Computed values

Q: What does PET-OMat-S (machine-learned potential) give for ordered HgS0.125Se0.5Te0.375 (#156)?
A: The volume per atom is 32.6 Å³/atom.

Task: estimate the GGA-PBE result for ordered ZnS0.875Se0.125 (#156).
Answer: volume per atom 20.5 Å³/atom

Q: What does GFN1-xTB (tight binding) give for ordered GaP0.25As0.75 (#8)?
A: The volume per atom is 23.6 Å³/atom.

Task: estimate the GGA-PBE result for SnWO5 (#107).
Answer: volume per atom 19.0 Å³/atom

Task: estimate the GFN1-xTB (tight binding) result for Pb3Se2Te (#164).
Answer: volume per atom 27.3 Å³/atom

Q: What does GFN1-xTB (tight binding) give for In4As3P (P-43m) (+0.75% uniaxial strain along [001])?
A: The volume per atom is 27.7 Å³/atom.

Q: What does GFN1-xTB (tight binding) give for ordered Ge0.2Si0.8C (#8) (-1.5% uniaxial strain parallel to [010])?
A: The volume per atom is 11.4 Å³/atom.

Task: estimate the r2SCAN meta-GGA result for WMo2 (#69).
Answer: volume per atom 15.8 Å³/atom

Task: estimate the MACE-MPA-0 (machine-learned potential) result for LuNi5 (#191) (-1.2% equibiaxial strain in (11-20)).
Answer: volume per atom 13.1 Å³/atom
Experiment gives unstrained LuNi5 (P6/mmm) a volume of 13.39 Å³/atom (diffraction).

Q: What does GGA-PBEsol give for ordered Mg0.5Zn0.5O (#115)?
A: The volume per atom is 12.1 Å³/atom.

Task: estimate the GGA-PBEsol result for lead fluoride (#92) (remark: doubtful).
Answer: volume per atom 17.8 Å³/atom
When PbF2 (Fm-3m) is measured, the volume is 18.02 Å³/atom (diffraction).

Q: What does GFN1-xTB (tight binding) give for Ga5BAs6 (#156) (+3% equibiaxial strain in (10-10))?
A: The volume per atom is 23.0 Å³/atom.